{"compound": "CaF2-type cobalt disilicide", "system": "+2.4% biaxial strain parallel to (001)", "method": "CHGNet 0.3.0 (machine-learned potential)", "lowest optical phonon at the zone centre (negative if imaginary) [cm⁻¹]": -94.34}
{"compound": "ordered Ge1.5Si1.5N4", "space_group": "P-6, No. 174", "system": "+1% biaxial strain parallel to (0001)", "method": "PBEsol", "calculated smallest direct gap [eV]": 2.761}
{"compound": "ordered WSe0.5Te1.5", "space_group": "P-3m1, No. 164", "system": "P-3m1 configuration, 5% heteroatomic pairs", "method": "PBE+D3(BJ)", "volume [Å³/atom]": 23.1}
{"compound": "ordered Sn0.25Ge0.5625Si0.1875", "space_group": "Cm, No. 8", "method": "PBE", "lattice constant a [Å]": 28.35, "lattice constant b [Å]": 4.178, "lattice constant c [Å]": 7.255, "density [g/cm³]": 4.845, "mean distance to the nearest neighbour [Å]": 2.513, "β of the conventional cell [°]": 104.7}
{"compound": "3C-silicon carbide", "space_group": "F-43m, No. 216", "system": "+0.5% biaxial strain parallel to (001)", "method": "PBEsol+D3", "volume [Å³/atom]": 10.5, "experiment": "unstrained SiC (F-43m): volume 10.35 Å³/atom (diffraction)"}
{"compound": "Ca2YInTe5", "space_group": "P21, No. 4", "method": "PBE", "hole mass (harmonic mean over directions) [m_e]": 0.310, "shear modulus (Hill average) [GPa]": 13.12, "Young's modulus (Hill average) [GPa]": 34.48, "Poisson's ratio (Hill average)": 0.314, "longitudinal speed of sound in a polycrystal [km/s]": 3.059}
{"compound": "VTiSi2", "space_group": "Cmmm, No. 65", "system": "fixed HfTiSi2 cell", "method": "WC", "remark": "doubtful", "mean Fermi velocity [10⁵ m/s]": 2.647}
{"compound": "ordered Sn0.5Ge0.5O2", "space_group": "Cmmm, No. 65", "method": "LAK", "volume [Å³/atom]": 10.9}
{"compound": "iron monophosphide", "space_group": "Pnma, No. 62", "system": "fixed FeAs cell", "method": "rSCAN", "density of states within about 0.4 eV of the Fermi level [states/eV per atom]": 0.241, "largest spin moment on one atom [μB]": 1.793, "experiment": "unstrained FeP (Pnma): ordered moment 0.46 μB (for Fe, 4.2 K, Fe I site)"}
{"compound": "Ge3Si5", "space_group": "Amm2", "method": "PBEsol", "density [g/cm³]": 3.549, "mean distance to the nearest neighbour [Å]": 2.374, "lattice constant a [Å]": 3.899, "lattice constant b [Å]": 7.802, "lattice constant c [Å]": 11.02, "mean distance from the Ge site to its 4 nearest neighbours [Å]": 2.407}
{"compound": "Y2GaAlO6", "space_group": "P-6m2, No. 187", "method": "GW (G0W0@PBEsol)", "calculated smallest direct gap [eV]": 5.200}
{"compound": "rock-salt lead telluride", "space_group": "Fm-3m, No. 225", "system": "-1% biaxial strain parallel to (001)", "method": "WC", "calculated band gap [eV]": 0.59, "experiment": "unstrained PbTe (cubic, Fm-3m): band gap 0.31 eV (298 K)"}
{"compound": "ordered Sn0.25Si0.25Ge0.5", "space_group": "Pmm2, No. 25", "method": "PBEsol", "lattice constant a [Å]": 4.103, "lattice constant b [Å]": 4.134, "lattice constant c [Å]": 5.854, "density [g/cm³]": 4.884, "mean distance to the nearest neighbour [Å]": 2.488}
{"compound": "In2CS", "space_group": "P3m1, No. 156", "system": "+2% (0001) biaxial strain, out-of-plane dimension fixed", "method": "r2SCAN+D3(BJ)", "calculated band gap [eV]": 0.00}
{"compound": "Cs2AgCrCl6", "space_group": "P-3m1, No. 164", "method": "PBE", "bulk modulus [GPa]": 9}
{"compound": "BaCa2Ti3O9", "space_group": "Cmmm", "system": "+1.5% biaxial strain in the (100) plane, other dimensions held", "method": "PBEsol", "calculated band gap [eV]": 1.74}
{"compound": "2H-WSSe", "space_group": "P63mc, No. 186", "system": "shear strain of +1.5% between the [1-100] and [11-20] directions", "method": "GW (G0W0@PBE)", "calculated band gap [eV]": 1.20, "experiment": "WSSe (P3m1): optical gap 1.89 eV (film, 1 layer, 4 K, reflectance contrast and photoluminescence)"}
{"compound": "Cs2PbF6", "space_group": "Fm-3m, No. 225", "system": "pressurized to 1 GPa", "method": "r²SCAN", "calculated smallest direct gap [eV]": 4.476}
{"compound": "InGa2As3", "space_group": "P63mc, No. 186", "method": "GFN1-xTB (tight binding)", "volume [Å³/atom]": 24.6}
{"compound": "SnGe2O6", "space_group": "C222", "method": "rigid-ion Morse (force field)", "remark": "without LO-TO splitting", "highest zone-center phonon frequency [cm-1]": 1036}
{"compound": "orthorhombic CaHfO3", "space_group": "Pnma", "method": "PET-OMat-S (machine-learned potential)", "volume [Å³/atom]": 12.9}
{"compound": "LiInCl4", "space_group": "R-3m, No. 166", "system": "pressurized to 6 GPa", "method": "PET-OMAD-S (machine-learned potential)", "volume [Å³/atom]": 19.2}
{"compound": "Si2CGe", "space_group": "P3m1, No. 156", "system": "-1% biaxial strain parallel to (10-10)", "method": "PET-OMAD-S (machine-learned potential)", "energy relative to the unstrained cell [meV/atom]": 2.353, "mean in-plane stress, positive in tension [GPa]": -2.461}
{"compound": "ordered Ta1.5Nb1.5Br8", "space_group": "Cm, No. 8", "method": "rSCAN", "remark": "doubtful: it includes the strain energy of another functional's geometry", "formation energy [eV/atom]": -1.17}